Compound	Symmetry	System	Theory	Mean atomic volume [Å³/atom]	experiment
Ti4CaSrBa2O12	I4/mmm	biaxial ε∥ = +1%, (110) plane	r²SCAN+rVV10	12.3	-
MgSiCSe	R3m	-	LDA	18.2	-
AuTe2Cl	Cmcm	under an applied pressure of 1 GPa	PET-OMat-S (machine-learned potential)	27.4	AuTe2Cl (Cmcm) at ambient pressure: volume 26.16 Å³/atom (diffraction)
VTiGe2	Pmm2	-	PBE	15.4	-
In5AuNi2Pd2	Pm	biaxial ε∥ = -2%, (001) plane	PBEsol	18.0	-
GaCuBr4	P2/m	-	r²SCAN+D3(BJ)	24.7	-
SnZrBa2O6	P4/mmm	uniaxially strained by +1% along [100]	PBEsol	14.4	-
yttrium tantalate	P-4m2	-	PBEsol	11.2	YTaO4 (P2/c): volume 12.21 Å³/atom (diffraction)